eta-phase W3Co3C by r2SCAN => atomic volume 12.0 A^3/atom
CuP3O8 (space group No. 2) by r2SCAN+rVV10 => atomic volume 12.4 A^3/atom
W6GaSi (tungsten gallium silicide) (space group No. 51), (001) face by r2SCAN => γ_surf 1.68 J m-2
Nb-Rh-Pd compound Nb3Rh8Pd5 (space group No. 12) by r2SCAN => E_f -0.41 eV atom⁻¹
2H-YCuO2 (space group P63/mmc) by r2SCAN+U => ρ_calc 4.99 g/cm3, formation energy ΔEcp relative to the most competing phases 15 meV per atom
Cu4Si4As4SeS3 (space group Pm), interstitial H by r2SCAN, against HSE06's band edges => depth of the donor charge transition level from the CBM 0.83 eV, min(ET − EV, EC − ET) for the deepest defect level 0.32 eV, acceptor level position above Ev 0.32 eV, formation energy of interstitial H⁺ with the Fermi level at the valence band maximum 1.50 eV
Sn3Ge19Si4 (space group C2) by HSE06 => calculated direct band gap 1.06 eV, calculated band gap with SOC 0.81 eV
MgHfNb6O11 (magnesium hafnium niobium oxide) (space group No. 11) by r2SCAN0 => magnetic moment 0.00 μ_B/atom
Mg-Ti-Pt compound Mg2Ti3Pt23 (space group No. 99) by r2SCAN => E_f -0.62 eV atom⁻¹
HgZn3P8 (mercury zinc phosphide) (space group No. 7) by r2SCAN => E_f -0.25 eV atom⁻¹
zinc-blende gallium(III) arsenide by r2SCAN => ε∞ (r2SCAN) 11.64; vs experiment: electronic permittivity = 10.89 (300 K)
MgCd2Se3 (magnesium cadmium selenide) (space group No. 36), (010) face by r2SCAN+rVV10 => γ_surf 0.48 J m-2
LiMg14InSeS15 (space group No. 10) by the study of doping limits (r2SCAN, against HSE06's band edges) => p-type doping limit above the VBM 1.07 eV, depth of the n-type pinning level below the bottom of the conduction band 1.05 eV, lower of the n-type and p-type doping limits 1.05 eV
ZnBe4Se5 (zinc beryllium selenide) (space group No. 4) by r2SCAN+rVV10 => modulus of rigidity 50 GPa, tensile modulus 123 GPa
KY2PTe2 (space group P-3m1) by r2SCAN+rVV10 => magnetic moment 0.00 μ_B/atom
Rb2MgSnO4 (rubidium magnesium tin oxide) (space group No. 82) by r2SCAN => ρ_calc 4.32 g/cm3, formation energy ΔEcp relative to the most competing phases 52 meV per atom, cohesive energy (E_coh) 4.24 eV atom⁻¹
Nb5Re3 (space group Im-3m), (110) surface by r2SCAN => γ_surf 2.95 J m-2
TiWFe4Al2 (space group P4/mmm), (113) surface, no spin by r2SCAN => vacuum work function 4.35 eV
full-Heusler Co2MnAl, (331) face by r2SCAN => γ_surf 2.55 J m-2
Sc2Te2Se (space group Immm) by r2SCAN (remark: another defect is cheaper) => formation energy E_f of the most favorable swap defect between two different elements 6.13 eV
Nb29Se6S4 (space group No. 12) by r2SCAN => atomic volume 18.9 A^3/atom
gamma-germanium(IV) nitride (space group No. 227) by DD-RSH-CAM with spin-orbit coupling => calculated band gap Eg 3.78 eV
Pt5Cu2Si (platinum copper silicide) (space group No. 55) by r2SCAN => magnetic moment 0.00 μ_B/atom
rhombohedral lanthanum orthoferrite by PET-OMat corrected by r2SCAN+U, by classical dynamics => Arrhenius activation energy of oxygen diffusivity with 2% of oxygen sites unoccupied from MD simulations using a DFT-corrected machine-learning potential 0.50 eV, base-10 logarithm of the oxygen tracer diffusivity D* (or its upper bound) at 1200 K and 2% vacancies on the O sublattice, by MD using a DFT-corrected machine-learning potential -6.32 cm²/s, logarithm of the oxygen ion conductivity (or its upper limit) at 1200 K with 2% vacancies on the oxygen sublattice -0.71 log₁₀ of S/cm
Nd-Ni-Al compound NdNiAl (space group No. 189) by r2SCAN => ρ_calc 6.61 g/cm3, formation energy ΔEcp relative to the most competing phases 7 meV per atom, density of states at the Fermi level 0.71 per eV per atom
TaPd3Pt4 (space group I4/mmm) by r2SCAN => E_f -0.44 eV atom⁻¹
InAlAs2 (indium aluminum arsenide) (space group No. 33), (320) face by r2SCAN+rVV10 => γ_surf 0.76 J m-2
SbSe2 (space group No. 36) by r2SCAN+rVV10 => atomic volume 27.6 A^3/atom
potassium cuprate(III) (KCuO2) (space group No. 63) by r2SCAN+rVV10 => atomic volume 16.8 A^3/atom; vs experiment: volume = 17.33 Å³/atom (diffraction)
TiW2N5 (space group Cmcm) by r2SCAN => E_f -0.74 eV atom⁻¹
Y2Pd6B (yttrium palladium boride) (space group No. 166), (0001) face by PBEsol => γ_surf 1.43 J m-2
Y4Zr3N8 (yttrium zirconium nitride) (space group No. 213) by r2SCAN => ρ_calc 5.74 g/cm3, formation energy ΔEcp relative to the most competing phases 46 meV per atom, cohesive energy (E_coh) 6.66 eV atom⁻¹